Task: estimate the r2SCAN result for ScZrTcZn (F-43m, no. 216).
Answer: cell volume per atom 18 Å³/atom

Q: What does r²SCAN+rVV10 give for K3V5O14 (P31m)?
A: The cell volume per atom is 14 Å³/atom.
Experimentally, it has a volume of 14.72 Å³/atom (100 K, diffraction).

Task: estimate the r2SCAN result for LiSrLaI6 (P-31c, no. 163).
Answer: cell volume per atom 43 Å³/atom

Q: What does r2SCAN give for RbBiO3 (Pm-3m, no. 221)?
A: The cell volume per atom is 15 Å³/atom.

Q: What does r2SCAN give for ScZrP (Pnma, no. 62)?
A: The cell volume per atom is 19 Å³/atom.

Q: What does r2SCAN give for LiScTe2 (I41/amd)?
A: The cell volume per atom is 26 Å³/atom.

Q: What does r2SCAN give for Zr2Pt (Fd-3m, no. 227)?
A: The cell volume per atom is 21 Å³/atom.

Q: What does r2SCAN give for Pb2OF2 (P42/nmc, no. 137)?
A: The cell volume per atom is 19 Å³/atom.
As measured, it has a volume of 19.02 Å³/atom (diffraction).

Q: What does r2SCAN give for perovskite ThTaN3?
A: The cell volume per atom is 13 Å³/atom.

Task: estimate the r²SCAN+rVV10 result for SrAgP (P-6m2, no. 187).
Answer: cell volume per atom 23 Å³/atom
When SrAgP (P63/mmc) is measured, the volume is 23.09 Å³/atom (diffraction).

Q: What does r2SCAN give for Pd7Te4 (P-43m, no. 215)?
A: The cell volume per atom is 21 Å³/atom.

Q: What does r2SCAN give for Li2TiWO6 (Pc, no. 7)?
A: The cell volume per atom is 10 Å³/atom.

Q: What does r2SCAN give for SrPtP (P63/mmc, no. 194)?
A: The cell volume per atom is 22 Å³/atom.

Q: What does r²SCAN+rVV10 give for molybdic anhydride-II (P21/m, no. 11)?
A: The cell volume per atom is 12 Å³/atom.
Experimentally, MoO3 (Pnma) has a volume of 12.69 Å³/atom (diffraction).

Task: estimate the rev-vdW-DF2 result for (CF4)(ClF) (Pm, no. 6).
Answer: cell volume per atom 18 Å³/atom

Q: What does r2SCAN give for Ni2BeP2 (P-4m2, no. 115)?
A: The cell volume per atom is 12 Å³/atom.

Q: What does r2SCAN give for Al9Si (P4/m, no. 83)?
A: The cell volume per atom is 16 Å³/atom.

Task: estimate the r2SCAN result for TaRuGe (Pnma, no. 62).
Answer: cell volume per atom 15 Å³/atom

Q: What does r²SCAN+rVV10 give for LuHBr2 (R3m, no. 160)?
A: The cell volume per atom is 21 Å³/atom.

Task: estimate the r2SCAN result for BaSnN2 (P63/mmc, no. 194).
Answer: cell volume per atom 16 Å³/atom

Task: estimate the r2SCAN result for Cs2SnF4 (Cmcm, no. 63).
Answer: cell volume per atom 25 Å³/atom

Q: What does r2SCAN give for Zr5Ge3B (P-1)?
A: The cell volume per atom is 18 Å³/atom.

Q: What does r²SCAN+rVV10 give for Cr2Se2BrCl (Pmm2, no. 25)?
A: The cell volume per atom is 22 Å³/atom.

Task: estimate the r²SCAN+rVV10 result for barium hexafluoroplumbate(IV) (C2/m, no. 12).
Answer: cell volume per atom 14 Å³/atom
Experiment gives BaPbF6 (R-3m) a volume of 15.08 Å³/atom (diffraction).